Q: What does r2SCAN give for layered perovskite strontium pyroniobate (space group Cmc2_1)?
A: The density is 5.15 g/cm³, the energy above competing phases is -9 meV/atom and the cohesive energy is 6.50 eV/atom.
In experiments on it, the density is 5.206 g/cm³ (from XRD lattice parameters).

Task: estimate the r2SCAN result for the tantalum nitride Ta8N13 (space group Pm).
Answer: shear modulus 102 GPa and Young's modulus 270 GPa

Q: What does r2SCAN+rVV10 give for Sr3Cl2F4 (space group Amm2)?
A: The density is 4.27 g/cm³, the energy above competing phases is 103 meV/atom and the cohesive energy is 5.11 eV/atom.

Task: estimate the r2SCAN result for the (301) surface of GeSiH2Cl2 (space group Pmmn) (remark: perhaps lowered by a distortion).
Answer: surface energy 0.01 J/m²

Task: estimate the r2SCAN result for the (311) surface of Li4WO5 (space group C2/c).
Answer: surface energy 0.74 J/m²

Task: estimate the r2SCAN+U result for nickel(II) orthosilicate olivine.
Answer: largest atomic moment 1.72 μB, magnetisation 0.00 T and lead of parallel spins over the best other order -4 meV per magnetic atom
When Ni2SiO4 (Pnma) is measured, the ordered moment is 2.03 μB (for Ni, 2 K, neutron powder diffraction).

Task: estimate the r2SCAN result for Ti20Si5B32 (space group P-62m).
Answer: bulk modulus 228 GPa

Q: What does PBEsol give for the samarium iridium boride SmIr3B (space group Cm) (remark: 4f moments left out)?
A: The net magnetic moment is 0.00 μB per atom.

Task: estimate the r2SCAN+rVV10 result for Li7MgSi8O7N9 (space group P1).
Answer: bulk modulus 121 GPa

Task: estimate the r2SCAN result for a (10-11)-oriented BaBeGeO4 surface (space group P6_3).
Answer: surface energy 1.20 J/m²

Q: What does r2SCAN give for ZnGa2TeS3 (space group P1)?
A: The net magnetic moment is 0.00 μB per atom.

Q: What does r2SCAN give for the (10-17) surface of lithium bismuth niobium oxide Li4BiNb3O12 (space group R3) (remark: may be polar)?
A: The surface energy is 1.17 J/m².

Task: estimate the r2SCAN result for the scandium nickel silicide ScNi4Si (space group Cmmm).
Answer: formation energy -0.58 eV per atom

Q: What does HSE06 give for Cu2HgSiTe3S (space group Cm)?
A: The theoretical band gap is 0.79 eV.

Q: What does r2SCAN give for MnMoN2 (space group P63/mmc)?
A: The largest atomic moment is 3.93 μB, the magnetisation is 0.00 T and the lead of parallel spins over the best other order is -169 meV per magnetic atom.

Task: estimate the G₀W₀@r2SCAN result for Ca3As2S6 (space group P-1) (against: CdTe).
Answer: theoretical band gap by G0W0 3.20 eV